Computed values

| Crystal | Symmetry | Case | Method | Remark | Result | lab value |
|---|---|---|---|---|---|---|
| AlGa₂P₃ | P3m1, no. 156 | - | GGA-PBEsol | - | formation energy -0.46 eV/atom | - |
| Ag2CuPb | Pmn21 | on the lattice of Ag2CuSn | GGA-PBEsol | - | calculated bandgap energy 0.00 eV | - |
| ZnS (zinc monosulfide) | P6₃/mmc, no. 194 | - | HSE06@PBE | - | calculated bandgap energy 1.34 eV | ZnS (zincblende, F-43m): band gap 3.54 eV (300 K, direct) |
| Al₆NbNi₂Ti₃ | P2/m, no. 10 | - | GGA-PBEsol | - | formation energy -0.45 eV/atom | - |
| ordered Hf₂.₅Zr₀.₅CN₂ | P3̄m1, no. 164 | - | MACE-MPA-0 (machine-learned potential) | without LO-TO splitting | maximum zone-center phonon frequency (no LO-TO splitting) 603 cm⁻¹ | - |
| cubic PbTiO3 | Pm-3m | - | GGA-PBEsol | - | formation energy -2.40 eV/atom | PbTiO3 (P4mm): formation enthalpy -1191 kJ/mol, or -2.468 eV/atom (single crystal, 298 K, Knudsen effusion mass spectrometry with DSC heat capacities) |
| AlGa₂N₃ | P3m1, no. 156 | - | DFT-LDA | - | cell volume per atom 10.9 Å^3/atom | - |
| β-nickel monoaluminide | - | under uniaxial strain of +3.6% in the [001] direction | r2SCAN meta-GGA | - | DOS near E_F (about ±0.2 eV) 0.407 states/eV per atom; mean magnitude of the group velocity on the Fermi surface 7.096 10⁵ m/s; uniaxial tensile stress (negative in compression) 4.359 GPa | - |
| ZnTiFeO4 | P4122 | - | PBE+U | - | cell volume per atom 11.5 Å^3/atom | - |
| orthorhombic silicon(IV) selenide | Ibam, no. 72 | ε_biax = -1.5% in the (001) plane | r2SCAN+D3(BJ) | - | lowest optical-branch frequency at the BZ center (negative for an imaginary mode) 57.74 cm⁻¹ | - |
| B2 PdAl | Pm-3m | - | PET-OMAD-S (machine-learned potential) | - | cell volume per atom 14.1 Å^3/atom | - |
| La₂O₆RuSc | P4/mmm, no. 123 | P = 3 GPa | GGA-PBEsol | - | DOS near E_F (about ±0.2 eV) 0.339 states/eV per atom; spin polarization near the Fermi level -19.12 % | - |
| ordered SnS₁.₇₅Se₀.₂₅ | R3m, no. 160 | under uniaxial strain of +2% in the [0001] direction | GGA-PBE | - | average electron effective mass 0.44 m₀ | - |
| ReRu₂Si | Fm3̄m, no. 225 | - | PET-OMat-S (machine-learned potential) | - | formation energy 0.17 eV/atom | - |
| Co₂MnRuSn₂ | P3̄m1, no. 164 | - | PET-OMat-S (machine-learned potential) | - | C44 56.59 GPa | - |
| ordered Ge₀.₂₅Si₀.₇₅O₂ | Cmmm, no. 65 | ε_biax = +1.5% in the (001) plane | GGA-PBEsol | doubtful | elastic strain energy 4.707 meV/atom | - |
| Ir₂O₃ (diiridium trioxide) | Pnma, no. 62 | - | GGA-PBE | - | cell volume per atom 14.8 Å^3/atom | - |
| KBr | Pm-3m | on the lattice of TlBr | GW (G0W0@PBE) | - | calculated bandgap energy 6.26 eV | unstrained KBr (Fm-3m): band gap 7.4 eV |
| crednerite (CuMnO₂) | - | under uniaxial strain of +0.75% in the [010] direction | GGA-PBEsol | - | cell volume per atom 11.3 Å^3/atom | unstrained CuMnO2 (C2/m): volume 11.38 Å³/atom (diffraction) |
| PbGeSe4 | Cmmm | - | GGA-PBEsol | doubtful: it includes the strain energy of another functional's geometry | formation energy 0.11 eV/atom | - |
| HgBr2 | P42/nmc | - | DFT-LDA | - | lowest optical-branch frequency at the BZ center (negative for an imaginary mode) 13.03 cm⁻¹ | - |
| ordered Si₀.₅Ge₀.₅ | P6̄m2, no. 187 | under uniaxial strain of -1% in the [112̄0] direction | Tersoff (force field) | - | lowest optical-branch frequency at the BZ center (negative for an imaginary mode) 125.8 cm⁻¹ | - |
| Co3NiSi8 | R-3m | -3% uniaxial strain along [1-100] | SCAN | - | DOS near E_F (about ±0.4 eV) 0.255 states/eV per atom | - |
| AlB2-type yttrium diboride | P6/mmm, no. 191 | - | r2SCAN meta-GGA | - | θ_D from the mean sound velocity 795.4 K | - |